DFT results

[DFT (r2SCAN)] lithium magnesium rhodium boride Li2Mg2Rh2B (I4/mmm): mean atomic volume = 16.2 A^3/atom
[DFT (PBEsol)] iron beryllium silicide Fe4Be3Si (I4/mcm), (310) surface plane: surface energy γ = 2.74 J/m2
[r2SCAN+rVV10] cadmium(II) telluride: mean atomic volume = 34.6 A^3/atom; vs experiment: volume = 34.01 Å³/atom (diffraction)
[DFT (r2SCAN)] V2HF3 (Amm2): site magnetic moment (max.) = 1.95 μ_B, Js = 0.00 T, FM stabilisation energy against the most favourable competing order = -92 meV per magnetic atom
[hybrid DFT (HSE06)] lithium iron aluminum hydride LiFeAlH6 (P312): computed bandgap energy = 3.81 eV
[r2SCAN+rVV10] platinum scandium indium telluride Pt2ScInTe5 (C2/m), spin polarization neglected: enthalpy of formation = -0.65 eV/atom
[r2SCAN+U+rVV10] sodium nickel oxide NaNi3O6 (C2/m): crystallographic density Dx = 4.36 g/cm3
[DFT (r2SCAN)] K2Na2VMo3O12 (P4mm): K0 = 187 GPa
[r2SCAN+rVV10] aluminum zirconium sulfide Al2ZrS5 (C2/m): enthalpy of formation = -1.44 eV/atom
[DFT (r2SCAN)] BaAlRhO4 (P4/nmm): computed bandgap energy = 0.29 eV
[DFT (r2SCAN)] PrZn3WN5 (P21): enthalpy of formation = -0.60 eV/atom
[DFT (r2SCAN)] arsenolite (As4O6) (Fd-3m), (110) surface: surface energy γ = 0.07 J/m2
[hybrid DFT (HSE06)] Ba2PdThO6 (R-3): computed bandgap energy = 3.53 eV
[r2SCAN+rVV10] silver(I) selenite(012) surface (P21/c): surface energy γ = 0.51 J/m2
[r2SCAN+U] molybdenum oxide Mo19O48 (P2) (remark: the magnetic order is undecided): site magnetic moment (max.) = 1.61 μ_B, Js = 0.02 T, FM stabilisation energy against the most favourable competing order = -16 meV per magnetic atom
[r2SCAN+rVV10] Ge2SeS (Pmc21): minimum optical phonon frequency at q = 0 = 39 cm-1, max. Gamma-point phonon frequency (incl. LO/TO splitting) = 323 cm-1
[DFT (r2SCAN)] francium tungsten chloride FrWCl7 (P212121): mean atomic volume = 29.5 A^3/atom
[r2SCAN+rVV10] rhodium zirconium telluride RhZrTe4 (P2/c): crystallographic density Dx = 7.06 g/cm3, formation energy ΔEcp relative to the most competing phases = 87 meV per atom, cohesive energy per atom = 4.32 eV/atom, total density of states (TDOS) at EF = 0.41 per eV per atom
[DFT (r2SCAN)] SrMg2RuH8 (P-3m1): computed bandgap energy = 3.16 eV
[r2SCAN+U+rVV10] manganese tin vanadium oxide MnSnVO6 (Pca21) (remark: the magnetic order is undecided): site magnetic moment (max.) = 4.00 μ_B, Js = 0.49 T, FM stabilisation energy against the most favourable competing order = 0.0 meV per magnetic atom
[DFT (r2SCAN)] tantalum molybdenum nitride TaMoN (P4/nmm): enthalpy of formation = -0.89 eV/atom
[DFT (r2SCAN)] neodymium manganese tin silicide NdMn2SnSi (I4mm), (112) surface plane: surface energy γ = 1.14 J/m2
[DFT (r2SCAN)] ZnMoN2 (P63/mmc): K0 = 276 GPa
[DFT (r2SCAN)] magnesium manganese ruthenium nitride Mg2MnRuN4 (P21/m): crystallographic density Dx = 5.76 g/cm3, formation energy ΔEcp relative to the most competing phases = 42 meV per atom, cohesive energy per atom = 4.59 eV/atom
[hybrid DFT (HSE06)] aluminum tungsten oxide Al6WO12 (R-3): net spin moment = 0.00 μB/atom
[DFT (r2SCAN)] palladium ruthenium oxide Pd4Ru5O12 (P2/m): net spin moment = 0.00 μB/atom
[DFT (r2SCAN)] Hf4Mn3Co2Ga3 (C2/m): K0 = 116 GPa
[DFT (r2SCAN)] Ag2GaO(BO3) (P-3): computed bandgap energy = 1.36 eV
[hybrid DFT (HSE06)] iron gallium oxide FeGa3O6 (P-6m2): computed bandgap energy = 3.15 eV; vs experiment: Ga1.5Fe0.5O3 (alloy, C2/m): band gap = 2.78 eV (film, doped, optical transmission)
[r2SCAN+DMFT at 600 K with a fixed double counting] nickel manganese telluride Ni2MnTe6 (P-31m), double counting: fixed, bands: r2scan, kelvin: 600: magnetic-ion contribution to the states at the poorer edge of the DMFT gap (0 if there is no gap or a wide band sets it) = 0.00 %
[hybrid DFT (HSE06)] BiPaO4 (I41/amd): net spin moment = 0.00 μB/atom
[DFT (r2SCAN)] intermetallic Co2Rh (Pnma): net spin moment = 1.61 μB/atom